How well do first-principles methods describe Dy3Ni6Si2 (Im-3m)?

Lattice constant a: calculated: PBE 8.754 Å | experiment: 8.764 Å (X-ray powder diffraction)